Simulation summary

K₅Te₃ (No. 87), compare: mixture / DFT-PBEsol / PBEsol equilibrium volume 36.61 Å^3/atom / E_form at the PBEsol level -0.957 eV per atom [measured: volume 37.56 Å³/atom (diffraction)]
HgCo₂S₄ (No. 227), compare: mixture / DFT-PBEsol / PBEsol equilibrium volume 16.51 Å^3/atom / E_form at the PBEsol level -0.429 eV per atom